Calculated properties

Within SevenNet-l3i5 (machine-learned potential), AuIn2 [P4/mmm] is found to have an average volume per atom of 24.9 Å^3/atom. Measurements on AuIn2 (Fm-3m) find a volume of 22.91 Å³/atom (diffraction).

Within SevenNet-l3i5 (machine-learned potential), Mo2W [Fd-3m] (in the unit cell of WCr2) is found to have a frequency of the lowest Γ-point optical mode (negative values denote imaginary frequencies) of 107.6 cm⁻¹.

As8GeSe8Sn7 [P2] (at p = 3 GPa) was studied in PET-OMat-S+D3(BJ) (machine-learned potential) (remark: without LO-TO splitting), where its highest-frequency Γ mode without LO–TO splitting equals 283 cm⁻¹.

CSc2SiTi [P4/mmm] was studied in MACE-MPA-0 (machine-learned potential), where its average volume per atom equals 16.1 Å^3/atom.

Within rVV10, CoAsO4 [C2/m] is found to have an average volume per atom of 10.7 Å^3/atom.

Within r²SCAN, Fe2Ga3 [P-3m1] is found to have a unit-cell edge length a of 4.159 Å, a unit-cell edge length c of 4.933 Å, a theoretical density of 7.212 g/cm³ and a ⟨dNN⟩ of 2.419 Å.

Within GGA-PBEsol, Zn2SnSe4 [P-42m] is found to have a ΔHf of -0.50 eV per atom.

Within r²SCAN, MgHgCdS3 [Imm2] is found to have a hole eff. mass (directional harmonic avg.) of 0.414 m_e.